DFT results

mTASK predicts that ordered Sc0.25Ga0.75N (P-43m) has a calculated bandgap of 3.46 eV.
evGW0@r2SCAN predicts that ordered In0.4Ga0.6As (Imm2) (+2% (001) biaxial strain) has a calculated bandgap of 0.62 eV. In experiments on In0.4Ga0.6As (alloy, F-43m), the band gap is 0.9 eV (polycrystal, direct, n-type, extrapolated to 0 K, optical absorption).
HSE06 predicts that Ga3Fe2 (P-3m1) has a calculated bandgap of 0.00 eV.
LDA predicts that RbSc2TlSe4 (P-6m2) has a calculated bandgap of 1.02 eV.
r2SCAN+D3(BJ) gives C20H16Br2 (P-1) (+0.8% (001) biaxial strain) a calculated bandgap of 3.27 eV.
PBEsol predicts that Ni4Rh5 (C2/m) has a calculated bandgap of 0.00 eV.
HSE06 predicts that AlZnCsP2 (C2/m) has a calculated bandgap of 2.09 eV.
HSEsol predicts that Co4AgNi (P-6m2) has a calculated bandgap of 0.00 eV.
HISS predicts that BiPd4InSb2 (P1) has a calculated bandgap of 0.00 eV.
HSE06 predicts that Hg2STe (Pmc21) (on the lattice of Pb2STe) has a calculated bandgap of 0.49 eV.
HSE06 predicts that GeSiCSn (I212121) (-1% uniaxial strain along [010]) has a calculated bandgap of 0.94 eV.
HSEsol gives C11b AlCr2 (at 4 GPa) a calculated bandgap of 0.00 eV.
r2SCAN+rVV10 gives InVO4 (indium vanadate) (Cmcm) (+3% biaxial strain parallel to (001), zero out-of-plane strain) a calculated bandgap of 3.41 eV.
r2SCAN+rVV10 gives NiIr2W3 (P4/mmm) a calculated bandgap of 0.00 eV.
AM05 gives BaSnO3 (barium stannate) (R-3) a calculated bandgap of 2.64 eV. As measured, BaSnO3 (cubic perovskite, Pm-3m) has a band gap of 2.95 eV (single crystal, optical transmission).
HSE06 predicts that BiFeCu (P4/nmm) (+1.6% [001] uniaxial strain) has a calculated bandgap of 0.00 eV.
HSE06 predicts that Mn2Li14O9 (P-3) (+3% biaxial strain parallel to (0001), zero out-of-plane strain) has a calculated bandgap of 3.70 eV.
Hartree-Fock predicts that ordered In0.5Ga0.375Al0.125As (P-4m2) ([110] axis strained by +3%, remaining dimensions unchanged) has a calculated bandgap of 6.25 eV.
rev-vdW-DF2 predicts that WRe2S4Se2 (P-6m2) has a calculated bandgap of 0.00 eV.
GW (G0W0@r2SCAN) predicts that C10H6S2 (P-1) (at 1 GPa) has a calculated bandgap of 4.27 eV.
PBEsol gives Cr2MoGe (Ama2) (-2% (010) biaxial strain) a calculated bandgap of 0.00 eV.
PBEsol+DMFT predicts that Tl2Ni2PtIrTi2 (P-4m2) has a calculated bandgap of 0.00 eV.
r2SCAN predicts that AuCuAs2O2Se2 (P-4m2) has a calculated bandgap of 0.00 eV.
HSE06 gives Nb2TiSi2 (P4/mbm) a calculated bandgap of 0.00 eV.
HSE06 predicts that TiCu2Rb2S4 (P4_2/mcm) (+1% (001) biaxial strain) has a calculated bandgap of 2.73 eV. When unstrained TiCu2Rb2S4 (P42/mcm) is measured, the optical gap is 2.19 eV (at an unstated temperature, from optical measurements).
BEEF-vdW predicts that VHf6Sb2 (P-62m) (at 3 GPa) has a calculated bandgap of 0.00 eV.
HSE06 predicts that spinel Cr2CuSe4 (-2.25% [111] uniaxial strain) has a calculated bandgap of 0.00 eV. Experimentally, unstrained Cr2CuSe4 (spinel, Fd-3m) has a band gap of 0 eV (metallic, no gap).
PBEsol+DMFT gives GaCo2La2 (R-3m) a calculated bandgap of 0.00 eV.
HSE06 predicts that cubic perovskite silver tantalate has a calculated bandgap of 3.45 eV.
MVS gives InMnTiC (P6_3mc) a calculated bandgap of 0.00 eV.
HSE06 predicts that Ga5FeLa (P4/mmm) (at the lattice parameters of UFeGa5) has a calculated bandgap of 0.00 eV.
PBEsol0 gives Pb3Sn2CdS6 (C2/m) a calculated bandgap of 0.98 eV.